{"formula": "HfN3Zr2", "sg": "I4/mmm", "xc": "PET-MAD-S 1.6 (machine-learned potential)", "elastic constant C44 [GPa]": 100.8, "Poisson's ratio (Voigt–Reuss–Hill average)": 0.241, "aggregate compressional wave velocity V_P [km s⁻¹]": 6.493, "v_t (polycrystal) [km s⁻¹]": 3.794, "elastic Debye temperature θ_D [K]": 547.3}
{"formula": "NbO6ScSr2", "sg": "P4/mmm", "xc": "MACE-MPA-0 (machine-learned potential)", "elastic constant C44 [GPa]": 66.41, "Poisson's ratio (Voigt–Reuss–Hill average)": 0.260, "aggregate compressional wave velocity V_P [km s⁻¹]": 7.265, "v_t (polycrystal) [km s⁻¹]": 4.138, "elastic Debye temperature θ_D [K]": 570.7}
{"formula": "CsNiP3O9", "sg": "R3", "xc": "MACE-MPA-0 (machine-learned potential)", "elastic constant C44 [GPa]": 34.92, "Poisson's ratio (Voigt–Reuss–Hill average)": 0.225, "aggregate compressional wave velocity V_P [km s⁻¹]": 5.269, "v_t (polycrystal) [km s⁻¹]": 3.139, "elastic Debye temperature θ_D [K]": 405.8}
{"formula": "Hg3S2Se", "sg": "I-4m2", "case": "on the lattice of Cd3S2Se", "xc": "LDA", "remark": "doubtful", "elastic constant C44 [GPa]": 20.66, "Poisson's ratio (Voigt–Reuss–Hill average)": 0.408, "aggregate compressional wave velocity V_P [km s⁻¹]": 3.250, "v_t (polycrystal) [km s⁻¹]": 1.283, "elastic Debye temperature θ_D [K]": 147.2}
{"formula": "LiNaO4V2", "sg": "P-3m1", "xc": "PET-MAD-S 1.6 (machine-learned potential)", "elastic constant C44 [GPa]": 87.41, "Poisson's ratio (Voigt–Reuss–Hill average)": 0.217, "aggregate compressional wave velocity V_P [km s⁻¹]": 8.353, "v_t (polycrystal) [km s⁻¹]": 5.022, "elastic Debye temperature θ_D [K]": 801.8}
{"formula": "CoSe", "sg": "Fm-3m", "case": "at 3 GPa", "xc": "PBE", "elastic constant C44 [GPa]": 17.84, "Poisson's ratio (Voigt–Reuss–Hill average)": 0.379}
{"formula": "GePd6Si2", "sg": "P-62m", "xc": "MACE-MPA-0 (machine-learned potential)", "elastic constant C44 [GPa]": 83.12, "Poisson's ratio (Voigt–Reuss–Hill average)": 0.382, "aggregate compressional wave velocity V_P [km s⁻¹]": 4.835, "v_t (polycrystal) [km s⁻¹]": 2.115, "elastic Debye temperature θ_D [K]": 289.3}
{"formula": "Ga3P2Sb", "sg": "P3m1", "case": "cell parameters taken from In3P2Sb", "xc": "PBEsol", "elastic constant C44 [GPa]": 27.26, "Poisson's ratio (Voigt–Reuss–Hill average)": 0.023, "aggregate compressional wave velocity V_P [km s⁻¹]": 3.811, "v_t (polycrystal) [km s⁻¹]": 2.663, "elastic Debye temperature θ_D [K]": 282.5}
{"formula": "CoO6Zn5", "sg": "P3m1", "xc": "SevenNet-l3i5 (machine-learned potential)", "elastic constant C44 [GPa]": 32.48, "Poisson's ratio (Voigt–Reuss–Hill average)": 0.372, "aggregate compressional wave velocity V_P [km s⁻¹]": 5.739, "v_t (polycrystal) [km s⁻¹]": 2.587, "elastic Debye temperature θ_D [K]": 375.2}
{"formula": "Al5As3GaP3", "sg": "P3m1", "xc": "PET-OMat-S (machine-learned potential)", "elastic constant C44 [GPa]": 36.21, "Poisson's ratio (Voigt–Reuss–Hill average)": 0.255, "Vickers hardness predicted by an empirical model [GPa]": 6.452, "aggregate compressional wave velocity V_P [km s⁻¹]": 6.318, "v_t (polycrystal) [km s⁻¹]": 3.622, "elastic Debye temperature θ_D [K]": 426.3}
{"formula": "CuZn3O4", "sg": "P3m1", "xc": "MACE-MPA-0 (machine-learned potential)", "elastic constant C44 [GPa]": 25.58, "Poisson's ratio (Voigt–Reuss–Hill average)": 0.388, "aggregate compressional wave velocity V_P [km s⁻¹]": 5.568, "v_t (polycrystal) [km s⁻¹]": 2.381, "elastic Debye temperature θ_D [K]": 347.4}
{"formula": "CsH6KO6Pb", "sg": "R3", "xc": "SevenNet-0 (machine-learned potential)", "elastic constant C44 [GPa]": 11.33, "Poisson's ratio (Voigt–Reuss–Hill average)": 0.360, "aggregate compressional wave velocity V_P [km s⁻¹]": 2.842, "v_t (polycrystal) [km s⁻¹]": 1.330, "elastic Debye temperature θ_D [K]": 191.6}
{"formula": "As2Ga4InSb3", "sg": "R3m", "xc": "PET-OMAD-S (machine-learned potential)", "elastic constant C44 [GPa]": 23.42}
{"formula": "GeO6TiZn2", "sg": "R3", "xc": "rigid-ion Morse (force field)", "elastic constant C44 [GPa]": 51.22, "Poisson's ratio (Voigt–Reuss–Hill average)": 0.305, "aggregate compressional wave velocity V_P [km s⁻¹]": 7.037, "v_t (polycrystal) [km s⁻¹]": 3.729, "elastic Debye temperature θ_D [K]": 575.2}
{"formula": "cinnabar HgTe", "xc": "PET-MAD-S 1.6+D3(BJ) (machine-learned potential)", "elastic constant C44 [GPa]": 18.89, "Poisson's ratio (Voigt–Reuss–Hill average)": 0.235, "aggregate compressional wave velocity V_P [km s⁻¹]": 2.086, "v_t (polycrystal) [km s⁻¹]": 1.227, "elastic Debye temperature θ_D [K]": 128.1, "experimental value": "HgTe (F-43m): Poisson's ratio 0.35 (290 K, Hill average from single-crystal stiffnesses), longitudinal speed of sound 2.76 km/s (298 K); HgTe (zincblende, F-43m): Debye temperature 148 K (calorimetric, low-temperature limit)"}
{"formula": "Al3N8P3", "sg": "P-6", "xc": "SevenNet-l3i5 (machine-learned potential)", "elastic constant C44 [GPa]": 69.52, "Poisson's ratio (Voigt–Reuss–Hill average)": 0.300, "aggregate compressional wave velocity V_P [km s⁻¹]": 9.951, "v_t (polycrystal) [km s⁻¹]": 5.317, "elastic Debye temperature θ_D [K]": 796.8}
{"formula": "ZrSiC2", "sg": "R3m", "xc": "PET-OMAD-S (machine-learned potential)", "remark": "doubtful: the cell is unstable against strain in DFT", "elastic constant C44 [GPa]": 23.76, "Poisson's ratio (Voigt–Reuss–Hill average)": 0.347, "aggregate compressional wave velocity V_P [km s⁻¹]": 7.191, "v_t (polycrystal) [km s⁻¹]": 3.482, "elastic Debye temperature θ_D [K]": 492.8}
{"formula": "wurtzite GaSb", "sg": "P63mc", "xc": "LDA", "elastic constant C44 [GPa]": 25.84, "Poisson's ratio (Voigt–Reuss–Hill average)": 0.248, "Vickers hardness predicted by an empirical model [GPa]": 4.896, "aggregate compressional wave velocity V_P [km s⁻¹]": 4.128, "v_t (polycrystal) [km s⁻¹]": 2.391, "elastic Debye temperature θ_D [K]": 260.1, "experimental value": "GaSb (F-43m): Poisson's ratio 0.248 (isotropic average of measured elastic constants), microindentation hardness 469 kgf/mm², longitudinal speed of sound 4.3 km/s, transverse speed of sound 2.52 km/s, Debye temperature 266 K"}
{"formula": "C2GeMn6Sn", "sg": "P4/mmm", "xc": "PET-OMat-S (machine-learned potential)", "elastic constant C44 [GPa]": 49.07}
{"formula": "HfN3NbZr", "sg": "P-3m1", "xc": "PET-OMat-S (machine-learned potential)", "elastic constant C44 [GPa]": 170.9, "Poisson's ratio (Voigt–Reuss–Hill average)": 0.295, "aggregate compressional wave velocity V_P [km s⁻¹]": 6.596, "v_t (polycrystal) [km s⁻¹]": 3.558, "elastic Debye temperature θ_D [K]": 522.3}
{"formula": "Cs3CuF5", "sg": "P4/mbm", "xc": "MACE-MPA-0 (machine-learned potential)", "elastic constant C44 [GPa]": 1.80, "Poisson's ratio (Voigt–Reuss–Hill average)": 0.378}
{"formula": "AlGaPSb", "sg": "P3m1", "xc": "PBEsol", "remark": "doubtful", "elastic constant C44 [GPa]": 26.86, "Poisson's ratio (Voigt–Reuss–Hill average)": 0.272, "Vickers hardness predicted by an empirical model [GPa]": 5.076, "aggregate compressional wave velocity V_P [km s⁻¹]": 5.039, "v_t (polycrystal) [km s⁻¹]": 2.821, "elastic Debye temperature θ_D [K]": 321.8}
{"formula": "Re", "sg": "Fm-3m", "xc": "LDA", "elastic constant C44 [GPa]": 237.9, "Poisson's ratio (Voigt–Reuss–Hill average)": 0.286, "aggregate compressional wave velocity V_P [km s⁻¹]": 5.576, "v_t (polycrystal) [km s⁻¹]": 3.050, "elastic Debye temperature θ_D [K]": 417.1, "experimental value": "Re (P63/mmc): Poisson's ratio 0.26 (polycrystal, 298 K), longitudinal speed of sound 5.36 km/s (298 K), transverse speed of sound 2.89 km/s (ultrasonic); Re (phase not stated): Debye temperature 430 K (calorimetric, from low-temperature heat capacity)"}
{"formula": "CsCl-type LaHg", "sg": "Pm-3m", "xc": "revPBE+D3(BJ)", "elastic constant C44 [GPa]": 31.04, "Poisson's ratio (Voigt–Reuss–Hill average)": 0.355, "aggregate compressional wave velocity V_P [km s⁻¹]": 2.802, "v_t (polycrystal) [km s⁻¹]": 1.327, "elastic Debye temperature θ_D [K]": 145.3}
{"formula": "Al4NiPd", "sg": "P4/mmm", "xc": "PET-OMat-S (machine-learned potential)", "elastic constant C44 [GPa]": 49.42}
{"formula": "GeSiTi4", "sg": "P-6m2", "xc": "MACE-MPA-0 (machine-learned potential)", "elastic constant C44 [GPa]": 70.59}
{"formula": "Ge2SSe", "sg": "R-3m", "xc": "LDA", "elastic constant C44 [GPa]": 77.46, "Poisson's ratio (Voigt–Reuss–Hill average)": 0.208, "aggregate compressional wave velocity V_P [km s⁻¹]": 5.238, "v_t (polycrystal) [km s⁻¹]": 3.181, "elastic Debye temperature θ_D [K]": 382.8}
{"formula": "GaLuO3", "sg": "R3c", "xc": "MACE-MPA-0+D3(BJ) (machine-learned potential)", "elastic constant C44 [GPa]": 67.48, "Poisson's ratio (Voigt–Reuss–Hill average)": 0.311, "aggregate compressional wave velocity V_P [km s⁻¹]": 5.398, "v_t (polycrystal) [km s⁻¹]": 2.825, "elastic Debye temperature θ_D [K]": 418.8}
{"formula": "AlCo2Ir", "sg": "P4/mmm", "xc": "SevenNet-0 (machine-learned potential)", "remark": "doubtful: it relaxed to a cell whose proportions differ from the given one's by over 8%", "elastic constant C44 [GPa]": 111.4, "Poisson's ratio (Voigt–Reuss–Hill average)": 0.367, "aggregate compressional wave velocity V_P [km s⁻¹]": 5.447, "v_t (polycrystal) [km s⁻¹]": 2.495, "elastic Debye temperature θ_D [K]": 362.8}
{"formula": "Ga2InP3", "sg": "P63mc", "case": "cell parameters taken from InGa2As3", "xc": "PBE", "elastic constant C44 [GPa]": 30.85, "Poisson's ratio (Voigt–Reuss–Hill average)": 0.123, "aggregate compressional wave velocity V_P [km s⁻¹]": 4.661, "v_t (polycrystal) [km s⁻¹]": 3.056, "elastic Debye temperature θ_D [K]": 337.7}
{"formula": "wurtzite InP", "sg": "P63mc", "xc": "GFN1-xTB (tight binding)", "elastic constant C44 [GPa]": 20.26}
{"formula": "NbCo2Ni", "sg": "P4/mmm", "xc": "PET-OMat-S (machine-learned potential)", "elastic constant C44 [GPa]": 96.51, "Poisson's ratio (Voigt–Reuss–Hill average)": 0.348, "aggregate compressional wave velocity V_P [km s⁻¹]": 5.405, "v_t (polycrystal) [km s⁻¹]": 2.607, "elastic Debye temperature θ_D [K]": 374.2}